Simulation summary

Formula & Space group & Case & Functional & Remark & Result & measured \\
\hline
Bi6Cu3S10I & Pnma & - & r2SCAN-L & - & calculated electronic band gap 0.70 eV & - \\
K3B6O10Br & R3m & on the r2SCAN structure & r2SCAN with independent particles and HSE06's gap, where absorption reaches 1 per μm & - & calculated optical (excitonic) gap 6.72 eV & - \\
chalcopyrite silver aluminium sulfide & - & r2SCAN-optimized structure & r2SCAN with independent particles and HSE06's gap, where absorption reaches 1 per μm & - & calculated optical (excitonic) gap 3.35 eV & band gap 3.13 eV (single crystal, room-temperature gap) \\
tetragonal cobalt antimonate & No. 136 & - & DFT-PBEsol & - & unit-cell parameter a 4.661 Å; lattice constant c 9.379 Å & a = 4.649, c = 9.276 Å (trirutile) \\
rock-salt SrO & Fm-3m & - & r2SCAN+rVV10 & - & calculated electronic band gap 3.75 eV & band gap 5.77 eV \\
orthorhombic S3 Sn1 Zr1 & No. 62 & - & PBE0 & - & highest phonon frequency as q → 0 including the nonanalytic term 344 cm-1 & - \\
cubic BaF2 & Fm-3m & - & HSE06+D3 & without LO-TO splitting & ω_max(Γ) 248 cm-1 & highest zone-centre phonon 240.9 cm⁻¹ (fluorite, single crystal, 300 K, Raman spectroscopy) \\
orthorhombic cobalt monoboride & No. 62 & - & optB88-vdW & - & average volume per atom 7.8 Å³/atom & volume 7.86 Å³/atom (diffraction) \\
hexagonal Sc3In & - & - & revPBE+D3 & - & ΔHf -0.35 eV per atom & - \\
L12 HfRh3 & - & - & DFT-PBEsol & - & average volume per atom 14.8 Å³/atom & volume 14.96 Å³/atom (diffraction) \\
cubic Bi1 Er1 Pd1 & No. 216 & - & revPBE & - & ΔHf -0.91 eV per atom & - \\
rhombohedral barium chromate(V) & No. 166 & - & r2SCAN0 & - & calculated direct gap Eg^dir 3.31 eV & - \\